Calculated properties

In experiments on Cu2O (Pn-3m) at ambient pressure, the volume is 12.96 Å³/atom (diffraction). We ran TPSS on cuprite Cu2O (under 8 GPa) and found that its volume is 12.4 Å3/atom.
We ran PBEsol on TiCuAg2 (P3m1, trigonal) and found that its bulk modulus B0 is 125 GPa.
When α-Ta2C (P-3m1, trigonal) is calculated with PBEsol, the ab-plane ρ × λ is 24.40 10⁻¹⁶ Ω m² and the ρ0 × λ (∥ c) is 19.91 10⁻¹⁶ Ω m².
When NiPtSi4 (R-3m, rhombohedral) is calculated with r2SCAN, the electronic density of states near the Fermi level (within about 0.2 eV) is 0.307 states/eV per atom.
When B1 MgSe (under uniaxial strain of +1.5% in the [110] direction) is calculated with PBEsol (remark: doubtful), the CBM effective mass is 0.29 m_e.
We ran HSE06 on InScN2 (P3m1, trigonal) and found that its calculated electronic band gap is 2.52 eV.
When AuMg (P4/nmm, tetragonal) (fixed TiAu cell) is calculated with LDA, the electronic density of states near the Fermi level (within about 0.2 eV) is 0.308 states/eV per atom and the Fermi-surface average of vF is 9.575 10⁵ m/s.
We ran MS2 on NaCsI2 (P4/mmm, tetragonal) (remark: doubtful: it includes the strain energy of another functional's geometry) and found that its ΔH_mix relative to NaI (Fm-3m) and CsI (Fm-3m) is 129.5 meV/atom.